[LDA] Na₂LaBiS₄ (#10): formation energy = -1.40 eV per atom
[SevenNet-0 (machine-learned potential)] FeMn₄ (#87) (remark: not the ground state; without LO-TO splitting): highest zone-center phonon = 265 cm⁻¹
[RPA@r2SCAN] TiPdB (P-3m1): formation energy = -0.73 eV per atom
[MS0] Ru3Zn2Si (Cmmm): volume = 12.9 Å³ per atom
[vdW-DF3-opt1] ordered Ga₂Se₀.₅S₂.₅ (#8): volume = 20.4 Å³ per atom
[PET-OMAD-S (machine-learned potential)] ScGaAl₂N₄ (#10) (remark: without LO-TO splitting): highest zone-center phonon = 688 cm⁻¹
[PET-OMat-S (machine-learned potential)] MgHN (Ama2): volume = 9.8 Å³ per atom; vs experiment: MgHN (P6/m): volume 11.87 Å³/atom (300 K, diffraction)
[r2SCAN+rVV10] HfGaS (#129): volume = 17.2 Å³ per atom
[r2SCAN+SOC] Ga₄N₃P (#156): formation energy = -0.40 eV per atom
[r²SCAN] Sr₂SeH₂ (#139): volume = 20.3 Å³ per atom
[PBEsol] ordered AlP₀.₆Sb₀.₄ (#160), -3% biaxial strain in the (10-10) plane: lowest optical phonon at the zone centre (negative if imaginary) = 32.66 cm⁻¹
[HSE12s] YSc₃C₂ (#166): bulk modulus = 85 GPa